Simulation summary

| formula | symmetry | case | measured | method | calculated bandgap energy [eV] |
|---|---|---|---|---|---|
| α-molybdic anhydride | - | free-standing 2D crystal, 1L | bulk MoO3 (Pnma): band gap 2.9 eV | RPBE | 1.5 |
| Ga2BAl3As6 | P31m | - | - | HSE06@PBE | 1.4 |
| chalcopyrite magnesium silicon arsenide | - | - | optical gap 1.83 eV (at an unstated temperature) | WC | 1.2 |
| wurtzite boron monophosphide | - | - | BP (phase not stated): band gap 2.1 eV (approximate value) | r2SCAN+D4 | 1.1 |